Calculated properties

SCAN+rVV10 run on MgZr₃Sc₃Sn (space group No. 6) finished: atomic volume = 22 A^3/atom
DFT-HSE06 run on Ni₂HfGe₂(100) surface (space group No. 139), 7.6-Å-thick slab finished: electron work function = 4.6 eV
DFT-PBEsol run on Sb₂SeS₂, 2D slab finished: electron affinity χ = 4.4 eV
HSE12 run on SrCa₃Cu₄ (space group No. 156), Ag atom occupying a Cu lattice site (site 2 of 4), 1/16 substitution finished: mean density of states in a window of roughly ±0.4 eV centred on EF = 0.480 states/eV per atom
r2SCAN+SOC run on Zr₆Ga₂Al(10-10) surface (space group No. 189), 6.5-Å-thick slab finished: mean density of states in a window of roughly ±0.2 eV centred on EF = 1.750 states/eV per atom
DFT-PBEsol run on RbLiCdS₂(010) surface (space group No. 12), 4.2-Å-thick slab finished: electron affinity χ = 2.4 eV
DFT-r2SCAN run on Hf2TiS6, neutral Ti vacancy in a sheet, 36-atom cell finished: out-of-plane distance between the outermost atoms = 2.860 Å, mean outward relaxation of the nearest neighbours around the defect = 0.029 Å, maximum displacement of a host atom from its unrelaxed position = 0.072 Å
DFT-r2SCAN run on Sc₄ZnC₂Bi (space group No. 187) finished: mean density of states in a window of roughly ±0.4 eV centred on EF = 0.527 states/eV per atom
DFT (LDA) run on Al₂SnBr₆ (space group No. 146) finished: calculated band gap = 2.1 eV
PET-OMat-S (machine-learned potential) run on K₂MnCl₄Br₂(101) surface (space group No. 139), 17.0-Å-thick slab finished: surface formation energy = 0.0 J/m2
mBEEF run on Y₃ScAg₂(101) surface (space group No. 123), 13.6-Å-thick slab (remark: doubtful: it includes the strain energy of another functional's geometry) finished: surface formation energy = 1.1 J/m2
DFT-r2SCAN run on NaO4I (space group C2/c) (remark: doubtful) finished: calculated maximum gap around the Fermi energy = 2.639 eV, calculated energy gap between occupied and unoccupied states = 2.639 eV
DFT-r2SCAN run on cadmium tin phosphide chalcopyrite, Pd atom occupying a Sn lattice site, 1/8 substitution finished: lattice constant a = 5.933 Å, cell parameter along the c axis = 11.37 Å, mean distance between the dopant and its 4 nearest neighbours = 2.328 Å, relative change in volume per atom = -1.962 %
DFT-r2SCAN run on WZ aluminum arsenide finished: electron effective mass = 0.31 mₑ; vs experiment: AlAs (zincblende, F-43m): electron mass 0.35 m_e (300 K)
DFT-HSE06 run on CaMg₅La₄(101) surface (space group No. 123), 15.4-Å-thick slab (remark: doubtful: it includes the strain energy of another functional's geometry) finished: surface formation energy = 0.9 J/m2
DFT-PBEsol run on Na₅BrI₄(110) surface (space group No. 139), 12.7-Å-thick slab finished: ionisation energy = 6.0 eV
rVV10 run on Pt5S5Se4Te (space group P3m1), neutral Pt vacancy (site 5 of 5), 45-atom cell finished: mean density of states in a window of roughly ±0.4 eV centred on EF = 0.367 states/eV per atom
DFT-HSE06 run on calcium hexafluoroplumbate (space group No. 225), In atom occupying a Pb lattice site, 1/4 substitution (remark: doubtful: the run may have ended in a false, metastable or unconverged electronic or spin state) finished: calculated maximum gap around the Fermi energy = 5.474 eV, calculated energy gap between occupied and unoccupied states = 0.000 eV
DFT-HSE06 run on IrRh₂Al₃ (space group No. 123), neutral Ir vacancy, simulation box of 24 atoms finished: mean density of states in a window of roughly ±0.4 eV centred on EF = 0.228 states/eV per atom
DFT-r2SCAN run on B1 strontium oxide, Ti atom occupying a Sr lattice site, 1/16 substitution finished: substitution energy = 2.6 eV
DFT-r2SCAN run on Hf₂ZrNbN₃(11-20) surface (space group No. 160), 7.9-Å-thick slab finished: surface formation energy = 2.3 J/m2
DFT-HSE06 run on wurtz-stannite Ag₂CdSiS₄ finished: calculated maximum gap around the Fermi energy = 2.208 eV, calculated energy gap between occupied and unoccupied states = 2.208 eV; vs experiment: band gap 2.56 eV (powder, diffuse reflectance)
PET-OMat-S (machine-learned potential) run on In₃P₂As (space group No. 186) finished: atomic volume = 27 A^3/atom
DFT-HSE06 run on Na₂Te₂AsPO₁₀ (space group No. 1) finished: calculated band gap = 4.9 eV
AM05 run on barium yttrium oxide (space group No. 227) finished: electron effective mass = 0.46 mₑ
r2SCAN+SOC run on Y₆Al₂C(111) surface (space group No. 225), 22.1-Å-thick slab (remark: doubtful: it includes the strain energy of another functional's geometry) finished: surface formation energy = 1.1 J/m2
DFT-PBEsol run on Th₄PNAs₂O₂ (space group No. 6) finished: crystal density = 9.086 g/cm³, mean distance to the closest neighbouring atom = 2.530 Å, lattice constant a = 6.911 Å, lattice parameter b = 4.175 Å, cell parameter along the c axis = 7.315 Å, β (conventional cell) = 90.06 °
r2SCAN+D3(BJ)-ATM run on FrCdI3 (space group C2/m), (001) surface, 18.2 Å film finished: electron affinity χ = 2.7 eV
DFT-r2SCAN run on pyrite-type iridium disulfide finished: lattice constant a = 5.717 Å, crystal density = 9.113 g/cm³, mean distance to the closest neighbouring atom = 2.357 Å, avg. distance from Ir to its 6 NNs = 2.357 Å; vs experiment: IrS2 (Pnma): density 8.43 g/cm³ (298 K)
DFT-HSE06 run on Bi₂InSe₄I (space group No. 12), neutral native I interstitial, 24-atom supercell, elemental reference states (remark: doubtful: it includes the strain energy of another functional's geometry) finished: E_f = 1.9 eV
HISS run on CoPtNi₂(100) surface (space group No. 119), 5.4-Å-thick slab (remark: doubtful: it includes the strain energy of another functional's geometry) finished: surface formation energy = 1.4 J/m2
SCAN+rVV10 run on triclinic CaSi₂O₅, Ga atom occupying a Si lattice site (site 5 of 5), 1/8 substitution (remark: doubtful: it includes the strain energy of another functional's geometry) finished: substitution energy = 5.3 eV